Simulation summary

FePtNi6 [Pmm2] by EAM (force field) → cell volume per atom 11.1 Å³ per atom
GaAs [P63/mmc] by rVV10 (remark: doubtful) → DOS within ~0.2 eV of E_F 0.181 states/eV per atom
MnNiPI [P3m1] by PBEsol (remark: doubtful: it includes the strain energy of another functional's geometry) → ΔH_f -0.11 eV per atom
ordered Ta0.5Nb0.5Co2 [F-43m], uniaxially strained by -1% along [001] by PBEsol → magnetic moment 0.11 μB per atom
RuRh [C2] by PBEsol → DOS within ~0.2 eV of E_F 0.945 states/eV per atom
ZrF4 [Ccce], at 6 GPa by PBE+D3(BJ) → cell volume per atom 11.3 Å³ per atom [experimental value: ZrF4 (P42/m) at ambient pressure: volume = 12.04 Å³/atom (293 K, diffraction)]
GaAlBN3 [P3m1] by PBE → cell volume per atom 9.5 Å³ per atom
Mg3Cu2O5 [I4/mmm] by TPSS → DOS within ~0.2 eV of E_F 0.267 states/eV per atom
Na2SiO3 [Cmc21] by PBEsol (remark: without LO-TO splitting) → maximum zone-center phonon frequency (no LO-TO splitting) 998 1/cm
ordered Mg0.5Cd0.5Se0.5Te0.5 [Pmm2] by LDA (remark: without LO-TO splitting) → maximum zone-center phonon frequency (no LO-TO splitting) 278 1/cm
TiMoN2 [P-6m2], -0.8% biaxial strain in the (0001) plane by PBE → cell volume per atom 9.8 Å³ per atom
Hf2ZrS2Se4, 2D slab, uniaxial strain ε_yy = +2.25%, y in-plane and ⊥ shortest lattice vector by CHGNet 0.3.0 (machine-learned potential) (remark: without LO-TO splitting) → maximum zone-center phonon frequency (no LO-TO splitting) 256 1/cm